Calculated properties

| formula | symmetry | case | method | remark | result | experiment |
|---|---|---|---|---|---|---|
| delafossite CuAlO2 | R-3m | - | DFT-HSE06 | - | calculated minimum direct band gap 3.97 eV | - |
| δ-LiAlO2 | - | - | DFT-r2SCAN | - | volume per atom 8 Å3/atom | LiAlO2 (P41212): volume = 10.52 Å³/atom (diffraction) |
| Se defect in Al32Ga16N48 (+2% strain) | - | - | HSE (32% exact exchange) | - | mixing energy with respect to the strain-free binaries 17 meV per cation | - |
| Li2Pt | P6/mmm | (20-21) slab | DFT-PBE | - | work function Φ 3.3 eV | - |
| PbTaSe2 | P-6m2 | - | DFT-PBE | - | volume per atom 25 Å3/atom | volume = 23.96 Å³/atom (diffraction) |
| crystal of GaP strained to +0.6% and doped with 1×10¹³ beryllium atoms per cubic centimeter | - | - | VASP (r2SCAN) | the next with an even envelope | energy splitting to the next level 33.7 meV | - |
| TlIO4 | I4_1/a | - | r2SCAN+rVV10 | - | heat of formation -0.4 eV atom⁻¹ | - |
| (dimethylamino)triethyltin at 120 °C | - | - | B3LYP-D3(BJ) saddle energies with OrbMol vibrations in transition-state theory and a hole-coating simulation | - | log10 of the saturation exposure for the hole, in Pa·s 1.46; log10 of the coated area fraction on the slower surface -3.74 | - |
| SrTiTeO6 | P312 | (0001) slab, against: Si | HSE06, with the vacuum from r2SCAN+rVV10 | - | HSE06 ionization potential 5.83 eV; electron affinity χ calculated with HSE06 1.51 eV | - |
| Se in Al16Ga28B4N48 at −1% strain | - | - | HSE (32% exact exchange) | - | mixing energy with respect to the strain-free binaries 180 meV per cation | - |
| Ni2ZnSi2 | P-3m1 | - | DFT-r2SCAN | - | density 6.37 g/cm^3; signed distance to the hull of all other phases (positive above) 17 meV per atom; cohesive energy (E_coh) 4.40 eV atom⁻¹; density of states at the Fermi energy 0.22 per eV per atom | - |
| KZnP | P2_13 | - | DFT-r2SCAN | - | heat of formation -0.5 eV atom⁻¹ | - |
| K3GaO3 | C2/m | - | DFT-r2SCAN | - | heat of formation -1.8 eV atom⁻¹ | - |
| CuSe | P-3m1 | - | DFT-r2SCAN | - | density 6.01 g/cm^3; cohesive energy (E_coh) 3.41 eV atom⁻¹; density of states at the Fermi energy 0.53 per eV per atom | CuSe (P63/mmc): density = 5.99 g/cm³ (298 K), cohesive energy = 603 kJ/mol, or 3.12 eV per atom (heats of formation) |
| ThN2H2 | Pnma | - | DFT-HSE06 | - | calculated minimum direct band gap 4.01 eV | - |
| KNaSiO3 | P21 | site: K | r2SCAN+U ΔSCF estimate, scaled to measurement (by force constants at a structure that a learned potential relaxed and DFT didn't) | - | estimated photon energy of the 5d–4f luminescence of divalent europium 2.40 eV | - |
| ThOSe | P4/nmm | (001) slab | PET-MAD, on structures that it relaxed and DFT didn't | on (001), nearest to Se and Th | Ea(H2O(g) dissociative adsorption, MLIP//MLIP) 0.60 eV; energy barrier for H2O(ads) dissociation from a machine learning force field (MLFF), with structures optimised by the same model 1.44 eV; H2O dissociation TS energy from a machine-learning potential on structures it optimized 0.60 eV; machine-learned force field (MLFF) energy of side-by-side H2O dissociation products at MLFF-optimized geometries 0.43 eV | - |
| TON-type SiO2 with 3 S bridges | - | - | Our DFT code (rVV10) | - | refractive index n 1.540; static relative permittivity 4.09; density 2.02 g/cm^3 | - |
| CuGaCl4 | P222 | - | DFT-r2SCAN | - | heat of formation -1.1 eV atom⁻¹ | - |
| La3ThN4 | Pm-3m | - | DFT-r2SCAN | - | minimum optical phonon frequency at q = 0 -102 cm⁻¹; highest zone-centre vibrational wavenumber excluding the longitudinal-optical (LO) shift 332 cm⁻¹ | - |
| Li2GeF6 | P42/mnm | - | DFT-r2SCAN | - | total magnetic moment per atom 0.0 Bohr magnetons per atom | - |
| HoAl3C3 | P6_3/mmc | - | DFT-r2SCAN | - | heat of formation -0.5 eV atom⁻¹ | - |
| Pt/Pd/Ru(0001) under +2% strain | - | - | Our DFT code (PBE) | - | lowest exchange energy Eex with the second layer -0.10 eV; OH adsorption energy minus the scaling prediction 0.44 eV; oxygen reduction reaction (ORR) overpotential 0.450 V; η_HER 0.30 V | - |
| EuMg2Sb2 | P-3m1 | - | r2SCAN+rVV10 | - | volume per atom 29 Å3/atom | volume = 29.49 Å³/atom (diffraction) |